Calculated properties

Task: estimate the r2SCAN+D3(BJ) result for Al₃Ga₃As₂Sb₄ in #6.
Answer: calculated widest gap near the Fermi level 0.581 eV and calculated gap between filled and empty levels 0.581 eV

Q: What does r2SCAN+rVV10 give for TaSe2 in P-6m2?
A: The volume is 22.1 Å³ per atom.
As measured, TaSe2 (P63/mmc) has a volume of 21.75 Å³/atom (diffraction).